Simulation summary

Calculations on the (010) monoclinic Zn₅SSe₂Te₂ surface in Cm (6.1 Å film) with DFT-PBEsol yield a computed band gap of 1.74 eV.

Calculations on RuCo4Al5 in P4/mmm with DFT-r2SCAN yield a computed band gap of 0.00 eV.

With r²SCAN+D3(BJ), we obtain for monoclinic titanium nickel telluride TiNi₂Te₃ in P2₁/m a computed band gap of 0.00 eV.

With DFT-HSE06, we obtain for a thin film exposing the (101̄0) face of ScPd₂Sn intermetallic (about 12 Å thick (on the ordered crystal's own axes), with Pt for the outermost Pd) a computed band gap of 0.00 eV.

Calculations on Fr4Na3LiTe4 in I-42m with DFT-HSE06 yield a computed band gap of 2.46 eV.

With SG4, we obtain for MoIr8 in I4/mmm a computed band gap of 0.00 eV.

Calculations on orthorhombic CdSiSbAs in I2₁2₁2₁ with DFT-HSE06 yield a computed band gap of 0.89 eV.

Calculations on monoclinic yttrium selenide Y₂Se₃ in C2/c with DFT-HSE06 yield a computed band gap of 2.17 eV.

With GW (G0W0 from r²SCAN), we obtain for a nanosheet of hexagonal ordered InTe₀.₅Se₀.₅ in P6₃mc (2 layers) a computed band gap of 1.91 eV.

Calculations on a (110)-oriented surface of tetragonal CoNi₃Cu₂ intermetallic in P4mm (5.2 Å film) with DFT-HSE06 yield a computed band gap of 0.00 eV.

Calculations on monoclinic WTaMoRu₅ intermetallic in Cm with HISS yield a computed band gap of 0.00 eV.

Calculations on tetragonal LaCoPO in P4/nmm with DFT-HSE06 yield a computed band gap of 0.00 eV. As measured, LaCoPO (P4/nmm) has a band gap of 0 eV (metallic, no gap).

With r²SCAN0, we obtain for trigonal yttrium scandium aluminum nitride YSc₄AlN₆ in P3m1 a computed band gap of 2.02 eV.

Calculations on cubic CaYAuSn intermetallic in F4̄3m with DFT (LDA) yield a computed band gap of 0.00 eV.

With DFT-HSE06, we obtain for a (001)-oriented surface of monoclinic InAu₂SnBi intermetallic in C2/m (8.1 Å film) a computed band gap of 0.00 eV.

With DFT-HSE06, we obtain for a (100)-oriented surface of tetragonal Nb₆MoRu intermetallic in I4/mmm (11.3 Å film) a computed band gap of 0.00 eV.

Calculations on monoclinic NbSn₂PtTe₄Se₄ in P2/m with SCAN+rVV10 yield a computed band gap of 0.00 eV.

With HSE12s, we obtain for a (101̄0)-oriented surface of rhombohedral Pd₅Sn intermetallic in R32 (4.2 Å film) a computed band gap of 0.00 eV.

With DFT-PBEsol, we obtain for monoclinic rubidium lithium silver antimonide Rb₃LiAg₂Sb₂ in Pm a computed band gap of 0.81 eV.

With DFT-HSE06, we obtain for the (010) monoclinic Mg₂GeSiO₆ surface in P2₁/c (10.1 Å film) a computed band gap of 4.51 eV.

With DFT-HSE06, we obtain for tetragonal YRu₄Sn₆ intermetallic in I4̄2m a computed band gap of 0.00 eV.

Calculations on orthorhombic ZrSSe in Pmn2₁ with r²SCAN+D3(BJ)-ATM yield a computed band gap of 1.03 eV. Measurements on ZrSSe (P-3m1) find a band gap of 1.46 eV (single crystal, n-type, approximate).

Calculations on the (110) surface of Ru4GeSi3 in P4/mmm (8.3 Å film) with DFT-r2SCAN yield a computed band gap of 0.00 eV.

With DFT-HSE06, we obtain for a (101̄0)-oriented surface of trigonal V₃Mo₂Cr₄ intermetallic in P3̄m1 (7.2 Å film) a computed band gap of 0.00 eV.

Calculations on the (010) MnP-type WP surface in Pnma (8.1 Å film) with DFT-PBEsol yield a computed band gap of 0.00 eV. When bulk WP (B31, Pnma) is measured, the band gap is 0 eV (a metal, no gap).

With DFT-HSE06, we obtain for tetragonal MgZr₄Cu intermetallic in P4/mmm a computed band gap of 0.00 eV.

With HISS, we obtain for the (010) orthorhombic Sc₂ZrCoCu₂Al₃ surface in Amm2 (17.0 Å film) a computed band gap of 0.00 eV.

Calculations on Mg3PtPd in Cmcm with DFT-r2SCAN yield a computed band gap of 0.00 eV.

With AM05, we obtain for LaAuCuPt in Cmc21 a computed band gap of 0.00 eV.

Calculations on the (001) surface of Ca2NbN3 in C2/c (10.5 Å film) with DFT-HSE06 yield a computed band gap of 2.58 eV.

Calculations on the (111) surface of Sc6Si2C in Fm-3m (15.0 Å film) with HSE12s yield a computed band gap of 0.00 eV.

Calculations on orthorhombic hafnium tungsten palladium silicide HfWPd₂Si₂ in Pmn2₁ with DFT-HSE06 yield a computed band gap of 0.00 eV.